DFT results

Q: What does r2SCAN give for a neutral Ca vacancy (VCa) in perovskite CsCaH₃ (40 atoms per supercell)?
A: The mean radial shift ⟨Δr⟩ of the defect's first neighbours (negative if inward) is 0.103 angstrom and the greatest distance moved by any host atom is 0.103 angstrom.

Task: estimate the r2SCAN result for CaMgPd (1 0 0) (space group Pnma) (t_film = 14.5 Å).
Answer: γ_surf 1.06 J/m²

Q: What does rMS-RPBEl give for a Na substitutional on Ti (NaTi) in CaTi₂O₄ (space group Cmcm) (25% Na substitution)?
A: The DOS within ~0.4 eV of E_F is 0.058 states/eV per atom.

Task: estimate the HSE06 result for Al substituting for Pd in MoSi2-type Ti2Pd (space group I4/mmm) (1 in 9).
Answer: DOS within ~0.4 eV of E_F 0.500 states/eV per atom

Q: What does PBEsol give for a Sc substitutional on Ti (ScTi) in ZrTiPd (space group I4mm) (1/9 substitution)?
A: The substitution energy E_sub is -0.09 eV.

Q: What does LDA give for Mg3Zn5S3O2SeTe2 (space group Pmm2) (remark: doubtful: it includes the strain energy of another functional's geometry)?
A: The formation energy referenced to the Pmm2 phases of Zn₈S₃O₂SeTe₂ and Mg₈S₃O₂SeTe₂ is -30.64 meV per atom.

Q: What does PBEsol give for Mg₂Zn₂S₃Se (space group P4/mmm)?
A: The formation enthalpy is -0.93 eV per atom.

Task: estimate the HSE12 result for a Pb substitutional on Sn (PbSn) in TaSnS₃Se (space group P3m1) (1/4 substitution).
Answer: DOS within ~0.4 eV of E_F 0.247 states/eV per atom

Q: What does r2SCAN give for a neutral K vacancy (VK) in KAsS₃ (space group P2₁) (pure-element reservoirs, 30-atom supercell)?
A: The formation energy is 3.86 eV.

Q: What does r2SCAN give for a neutral Sr interstitial in Sr2In7Ge (space group P-4m2) (30-atom cell)?
A: The greatest distance moved by any host atom is 0.927 angstrom.

Task: estimate the PET-OMat-S (machine-learned potential) result for NbV₅IrAu (space group Pmm2).
Answer: transverse acoustic velocity v_T in polycrystalline form 2.822 km/s and Debye temperature from elastic wave velocities 384.1 K

Task: estimate the HSE06 result for LaPt₃Sb (space group I4mm) (remark: doubtful: it includes the strain energy of another functional's geometry).
Answer: formation enthalpy -0.96 eV per atom

Q: What does PET-OMat-S+D3(BJ) (machine-learned potential) give for a two-dimensional (2D) nanosheet of LaH₂Cl (space group R-3m) (number of layers: 1)?
A: The cleavage energy is 0.28 J/m².

Task: estimate the HSE06 result for Pb₅S₂Se₃ (space group Immm).
Answer: calculated widest band gap in the vicinity of the Fermi level 0.813 eV and calculated energy separation between the highest filled and lowest empty states 0.813 eV

Task: estimate the PBEsol+D3 result for a (110) surface slab of Ba₂AuP (~8 Å thick, indexed on the ordered crystal's axes, outermost P replaced by As).
Answer: IP 3.02 eV

Q: What does rVV10 give for a neutral Te antisite on the In site (TeIn) (site 4 of 4) in In₄Ga₄Se₇Te (space group P1) (32 atoms per supercell)?
A: The calculated energy separation between the highest filled and lowest empty states is 0.026 eV.

Experimentally, NpAu2Si2 (I4/mmm) has a = 4.248, c = 10.221 Å (diffraction).
Q: What does PBEsol give for NpAu₂Si₂ (space group I4/mmm)?
A: The cell length a is 4.158 angstrom and the unit-cell parameter c is 10.35 angstrom.

Task: estimate the LDA result for a neutral Ba-on-Al antisite in BaMnAl3 (space group Pm-3m) (40-atom cell, from the pure elements) (remark: doubtful: it includes the strain energy of another functional's geometry).
Answer: formation energy 1.81 eV

Task: estimate the mBEEF result for Mn substituting for Ru in Ba3Ru2NiO9 (space group P-3m1) (1 in 4) (remark: not the ground state).
Answer: DOS within ~0.4 eV of E_F 0.325 states/eV per atom, spin polarisation in the vicinity of the Fermi level 71.12 %, total magnetization of the cell 15 Bohr magnetons and max. atomic spin moment m_s 2.830 Bohr magnetons

Q: What does PBEsol+D3 give for a B substitutional on Ga (BGa) (5-fold site) in Ga₂GeO₅ (space group Pnnm) (1/8 substitution) (remark: doubtful: it includes the strain energy of another functional's geometry)?
A: The substitution energy E_sub is 0.28 eV.

Task: estimate the PBEsol result for TmH3 (space group P63/mmc).
Answer: DOS within ~0.2 eV of E_F 1.825 states/eV per atom, spin polarisation in the vicinity of the Fermi level -96.24 % and max. atomic spin moment m_s 1.649 Bohr magnetons

Q: What does PBEsol give for the (101) surface of CuAl6 (space group I4/mmm) (8.4 Å film)?
A: The γ_surf is 1.23 J/m².

Q: What does PBEsol give for FePd₃Au (space group C2/c) (remark: without LO-TO splitting)?
A: The top zone-centre optical mode is 223 cm⁻¹.

Task: estimate the r2SCAN result for the (100) surface of MnFe7 (space group Cmmm) (4.2 Å film).
Answer: γ_surf 2.20 J/m²

Task: estimate the PET-MAD-S 1.6 (machine-learned potential) result for TlInF₃ (0 1 0) (space group C2/m) (t_film = 8.7 Å).
Answer: γ_surf 0.32 J/m²

Task: estimate the SCAN result for AcOH (1 1 0) (space group F-43m) (t_film = 6.2 Å).
Answer: IP 4.19 eV

Task: estimate the r2SCAN+SOC result for a Rh substitutional on Nb (RhNb) in A15 Nb₃Al (space group Pm-3n) (1/24 substitution).
Answer: substitution energy E_sub -1.31 eV

Task: estimate the LDA result for a S substitutional on Br (SBr) (site 1 of 3) in NaGaBr₄ (space group Pnma) (1/16 substitution).
Answer: total magnetization of the cell 1 Bohr magnetons and max. atomic spin moment m_s 0.449 Bohr magnetons

Task: estimate the PBEsol result for a neutral O interstitial in K2Ag2TiS4 (space group C222) (36-atom cell, from the pure elements).
Answer: formation energy -0.85 eV

Q: What does PBEsol give for HgZn₂Te₃ (space group Imm2)?
A: The minimum optical phonon frequency ω_min at the Γ point (imaginary modes negative) is 30.91 cm⁻¹.

Q: What does PBEsol give for a neutral Zr vacancy (VZr) (site 3 of 4) in Zr₃CN₂ (space group P-6m2) (36 atoms per supercell)?
A: The DOS within ~0.4 eV of E_F is 0.326 states/eV per atom.

Q: What does PBEsol give for LaLuGa₂O₆ (space group R32)?
A: The formation enthalpy is -2.71 eV per atom.